compound & space group & case & method & remark & result & experiment \\
\hline
Nb$_{4}$VRu & P4/mmm, No. 123 & - & DFT-HSE06 & - & near-Fermi-level density of states (DOS, window half-width ≈ 0.2 eV) 0.711 states/eV per atom & - \\
Sn₄AsBr₅ & C2/m & - & DFT-HSE06 & - & mean atomic volume 35.2 Å^3/atom & - \\
Al$_2$PdSrZn & I4mm & - & r2SCAN-L & - & ΔE$_{f}$ -0.52 eV per atom & - \\
chromium diarsenide & P$\bar{6}$m2, No. 187 & - & PET-OMat-S+D3(BJ) (machine-learned potential) & - & bulk modulus B 87 GPa & - \\
SrIrGe$_{2}$ & R$\bar{3}$m, No. 166 & +2.25% biaxial strain in the (0001) plane & DFT-PBEsol & - & near-Fermi-level density of states (DOS, window half-width ≈ 0.2 eV) 0.693 states/eV per atom; mean Fermi velocity ⟨v$_{F}$⟩ 3.958 10⁵ m/s; total energy per atom referenced to zero strain 13.91 meV/atom; mean in-plane stress σ$_{∥}$ (positive = tensile) 4.753 GPa & - \\
CdBe$_{5}$S$_{4}$Te$_{2}$ & P3m1, No. 156 & - & DFT-PBEsol & - & electron effective mass m* 0.43 m0 & - \\
MoPt$_{3}$Al$_{2}$ & P4/mmm, No. 123 & - & RPA@r2SCAN & - & ΔE$_{f}$ -0.74 eV per atom & - \\
rutile germanium oxide & P4$_{2}$/mnm, No. 136 & +4.5% shear strain between [001] and [110] & DFT-r2SCAN & - & calculated E$_{g}$ (direct) 2.497 eV & unstrained GeO2 (rutile, P42/mnm): band gap = 4.68 eV (10 K, optical absorption) \\
IrAsS & Pca2$_{1}$, No. 29 & - & DFT-PBEsol & - & bulk modulus B 191 GPa & - \\
ZrVI$_{6}$ & P$\bar{3}$1m, No. 162 & - & r2SCAN+D3(BJ) & not the ground state & m$_{h}$* (harmonic average over directions) 1.465 m0; maximum spin magnetic moment on a single atom 2.647 μB & - \\
Zr$_{2}$VC & P$\bar{6}$m2, No. 187 & - & DFT (LDA) & doubtful: it includes the strain energy of another functional's geometry & ΔE$_{f}$ -0.26 eV per atom & - \\
Th$_{2}$NAsO & P3m1, No. 156 & - & r2SCAN+D3(BJ)-ATM & - & frequency of the lowest Γ-point optical mode (negative values denote imaginary frequencies) 92.29 cm⁻¹; relative permittivity ε$_{r}$ (electronic contribution, averaged over directions) 8.652; long-wavelength refractive index n$_{∞}$ averaged over polarisation directions 2.942 & - \\